First-principles data

monoclinic CdV₂O₅Cl₂ (P2₁/m)
functional: r²SCAN+rVV10
calculated VBM–CBM gap: 0.0 eV

chalcopyrite AgAlS₂
functional: PBE
calculated VBM–CBM gap: 1.9 eV
expt.: band gap = 3.13 eV (single crystal, room-temperature gap)

orthorhombic KMn₂H₅ (I222)
functional: r2SCAN
calculated VBM–CBM gap: 1.6 eV

monoclinic Sr₃Si₂As₄ (C2/c)
functional: r2SCAN
calculated VBM–CBM gap: 1.2 eV

orthorhombic LiCaF₃ (Cmcm)
functional: r²SCAN+rVV10
calculated VBM–CBM gap: 8.5 eV

orthorhombic AsBrCl₄ (Pmmn)
functional: HSE06
calculated VBM–CBM gap: 2.4 eV

tetragonal CsAgCl₃ (I4/mmm)
functional: HSEsol
calculated VBM–CBM gap: 0.2 eV

orthorhombic H₆Si₂O (Cmc2₁)
functional: HSE06
calculated VBM–CBM gap: 6.2 eV

RbSnF3 (P63mc)
functional: HSE06
calculated VBM–CBM gap: 5.4 eV

tetragonal V₃Ni₅Be₈ (I4/mmm)
functional: r²SCAN+rVV10
calculated VBM–CBM gap: 0.0 eV

monoclinic KY(SO₄)₂ (C2)
functional: HSE06
calculated VBM–CBM gap: 7.4 eV

orthorhombic BaAu₂GeSe₄ (I222)
functional: HSE06
calculated VBM–CBM gap: 1.0 eV

Si4BiAs3 (P-3m1)
functional: r²SCAN+rVV10
calculated VBM–CBM gap: 0.4 eV

tetragonal LiAlO₂ (P4₁2₁2)
functional: evGW0
calculated VBM–CBM gap: 8.6 eV

orthorhombic Ca₅FeCr₂O₈ (Pmmm)
functional: r²SCAN+U
calculated VBM–CBM gap: 1.4 eV

monoclinic BaP₂ (C2/c)
functional: HSE06
calculated VBM–CBM gap: 1.1 eV

orthorhombic LiRhSiO₄ (Imma), start: r²SCAN
functional: GW (G0W0 from r²SCAN)
calculated VBM–CBM gap: 3.8 eV

tetragonal NaInTe₂ (I4/mcm)
functional: HSE06
calculated VBM–CBM gap: 1.4 eV

orthorhombic SrHgSiS₄ (Ama2)
functional: HSE06
calculated VBM–CBM gap: 2.9 eV

monoclinic U₂TiO₆ (C2/c)
functional: r2SCAN
calculated VBM–CBM gap: 0.5 eV

orthorhombic PH₂Cl (P2₁2₁2₁)
functional: r²SCAN+D4
calculated VBM–CBM gap: 4.1 eV

BaLaMgTaO6 (I-4)
functional: HSE06
calculated VBM–CBM gap: 5.6 eV

rhombohedral Sr₂AgO₂I (R3̄m)
functional: r²SCAN+rVV10
calculated VBM–CBM gap: 3.1 eV

tetragonal RbZnIn₂P₃ (P4₂/mmc)
functional: r2SCAN
calculated VBM–CBM gap: 0.8 eV